Simulation summary

Compound & Space group & Case & Theory & Computed E$_g$ [eV] & experiment \\
\hline
monoclinic Sr$_6$Se$_3$TeS$_2$ & C2/m & lattice parameters set to Ba$_6$Se$_3$TeS$_2$ values & r2SCAN0 & 4.14 & - \\
trigonal AlBP$_2$ & P3m1 & uniaxially strained by -1% along [11$\bar{2}$0] & SCAN0 & 1.92 & - \\
orthorhombic Rb$_2$PdF$_2$Cl$_2$ & Pmm2 & - & optB88-vdW & 1.25 & - \\
orthorhombic Pb$_3$CaTe$_4$ & Cmmm & - & BEEF-vdW & 1.13 & - \\
ordered Al$_{0.5}$In$_{0.5}$GaNAs & Pm & - & r2SCAN+SOC & 0.19 & - \\
rhombohedral Mg$_3$ZnS$_2$Te$_2$ & R3m & - & HSE06 & 2.30 & - \\
hexagonal Na$_3$Sr$_3$AsSb$_2$ & P$\bar{6}$2m & - & HSE06 & 1.61 & - \\
α-MoTe$_2$ & - & ε$_{biax}$ = -2% in the (0001) plane & BEEF-vdW & 0.77 & unstrained MoTe2 (2H, P63/mmc): band gap 0.88 eV (300 K, infrared measurement at ambient conditions) \\
HfZr2O6 & P-31m & - & AM05+U & 3.33 & - \\
YOBr & R-3m & on the lattice of YOCl & HSE06+D3 & 4.94 & - \\
pyroxene-type BiGaO$_3$ & - & - & DD-r2SCANH & 3.82 & - \\
cubic CaCd$_3$O$_4$ & Pm$\bar{3}$m & - & vdW-DF & 0.00 & - \\
M'-type GdTaO$_4$ & - & ε$_{biax}$ = +2% in the (001) plane & PBEsol+SOC & 3.23 & - \\
rhombohedral InGa$_3$P$_3$As & R3m & lattice parameters set to InGa$_3$P$_3$Sb values & HSE06 & 0.74 & - \\
Ga2LuAlS6 & R3 & - & DD-RSH-CAM & 2.30 & - \\
rhombohedral NaLiSn$_2$I$_6$ & R3 & - & HISS+SOC & 2.52 & - \\